Al₂Ni₂O₉Sb₂ in Pbam, #55 | r²SCAN | largest atomic spin magnetic moment: 1.410 μ_B
HfS₈VZr₂ in P3m1, #156 | vdW-DF-C09 | largest atomic spin magnetic moment: 1.250 μ_B
CoFe₃Li₄O₈ in C2/m, #12 | r²SCAN | largest atomic spin magnetic moment: 4.120 μ_B
NaNiO₂ in P1̄, #2, in the unit cell of NaMnO₂ | r2SCANh | largest atomic spin magnetic moment: 0.939 μ_B [measured: unstrained NaNiO2 (monoclinic Jahn-Teller distorted layered structure, C2/m): ordered moment 1 μB (powder, for Ni, neutron diffraction)]
CuO₆TeZr in P4₂nm, #102 | PBE+U | largest atomic spin magnetic moment: 0.823 μ_B
LuV6Si6 in P6/mmm | GGA-PBE | largest atomic spin magnetic moment: 0.000 μ_B
CdFe₂O₄ in I4₁/amd, #141 | HSE | largest atomic spin magnetic moment: 4.207 μ_B
CuFeSeTe in Pmm2, -0.8% biaxial strain in the (001) plane | rev-vdW-DF2 | largest atomic spin magnetic moment: 2.809 μ_B | energy relative to the unstrained structure: 0.741 meV atom⁻¹ | avg. in-plane stress (+ = tension): -0.553 GPa
cubic GaMo₄Se₈ | LDA (remark: doubtful: the smearing may have much effect on the result) | largest atomic spin magnetic moment: 0.000 μ_B
I₂Mn in P3̄m1, #164, P = 2 GPa | r²SCAN (remark: not the ground state) | largest atomic spin magnetic moment: 4.354 μ_B [measured: I2Mn (trigonal, P-3m1) at ambient pressure: ordered moment 4.6 μB (for Mn, 1.3 K)]
Mn₂SeTe in P6̄m2, #187, under biaxial strain of +0.8% in the (0001) plane | rev-vdW-DF2 | largest atomic spin magnetic moment: 3.956 μ_B
alpha-Cr₂O₃, -1.5% [0001] uniaxial strain | GGA-PBEsol | largest atomic spin magnetic moment: 2.529 μ_B | energy relative to the unstrained structure: 1.266 meV atom⁻¹ | uniaxial tensile stress (negative in compression): -2.748 GPa [measured: unstrained Cr2O3 (corundum, R-3c): ordered moment 2.8 μB (for Cr, neutron diffraction)]